Simulation summary

Mg$_{3}$MoN$_{3}$ (Cmcm); PET-OMAD-S (machine-learned potential); bulk modulus B 123 GPa
HfNb$_{2}$MoC$_{4}$ (C2/m); PET-MAD-S 1.6 (machine-learned potential); bulk modulus B 282 GPa
Ta$_{3}$W$_{2}$Mo$_{2}$(100) slab (P-1), 8.1 Å thick layer; TM (remark: doubtful: it includes the strain energy of another functional's geometry); E$_{surf}$ 3.63 J/m^2
Sr2MnGe2O7 (P-421m); HSE; calculated width of the largest electronic gap close to E$_{F}$ 3.222 eV; calculated ε(lowest unoccupied) − ε(highest occupied) 3.222 eV; highest spin magnetic moment among all atomic sites 4.255 μ_B; vs experimental value: band gap 3.5 eV (powder, diffuse reflectance), ordered moment 3.99 μB (for Mn, 2.5 K, neutron powder diffraction)
Mg$_{3}$La$_{4}$Co$_{2}$ (P2/m); GGA-PBEsol; wavenumber of the lowest-lying optical phonon at the Brillouin zone centre (negative if imaginary) 49.95 cm^-1
CaYPt$_{2}$(110) slab (P4/mmm), 4.9 Å thick layer; r2SCAN+SOC; work function φ 2.92 eV
AuAsTe(010) slab (Cm), 8.0 Å thick layer; r²SCAN; work function φ 4.60 eV
PtPd(11-20) slab (P-6m2), 6.8 Å thick layer; HSE; work function φ 4.86 eV
Sc5GeS5 (C2/m); HSE; DOS within ~0.4 eV of E$_{F}$ 0.181 states/eV per atom
CdZn$_{5}$S$_{4}$Se$_{2}$ (Pm), neutral antisite sulfur on the selenium sublattice (S$_{\mathrm{Se}}$) (site 1 of 2), 24-atom simulation cell, with respect to the elemental phases; HSE (remark: doubtful: it includes the strain energy of another functional's geometry); E$_{form}$ -0.10 eV
ordered SrAu$_{2}$Ga$_{1.5}$Al$_{0.5}$ (P-4m2), neutral vacant gallium site (Va$_{\mathrm{Ga}}$) (5-fold site), 30-atom simulation cell, with respect to the elemental phases; rev-vdW-DF2 (remark: doubtful: it includes the strain energy of another functional's geometry); E$_{form}$ 1.24 eV
SrPdAgGe2 (I-4m2); TM; DOS within ~0.4 eV of E$_{F}$ 0.451 states/eV per atom
CdHg2S3 (C2); RS-DDH; calculated width of the largest electronic gap close to E$_{F}$ 2.258 eV; calculated ε(lowest unoccupied) − ε(highest occupied) 2.258 eV
LiVSi$_{2}$O$_{6}$ pyroxene(001) slab, 9.9 Å thick layer; MVS; highest spin magnetic moment among all atomic sites 1.843 μ_B
TiFe2Rh (F-43m), (110) surface, 4.2 Å film; vdW-DF (remark: doubtful); DOS within ~0.2 eV of E$_{F}$ 0.915 states/eV per atom; spin polarization ratio near the Fermi energy -31.33 %; highest spin magnetic moment among all atomic sites 2.712 μ_B
ordered Sn$_{0.125}$Ge$_{0.875}$Se$_{0.125}$Te$_{0.875}$ (P1), bismuth replacing germanium (Bi$_{\mathrm{Ge}}$) (site 4 of 7), 1 of 14 replaced; LDA; calculated ε(lowest unoccupied) − ε(highest occupied) 0.000 eV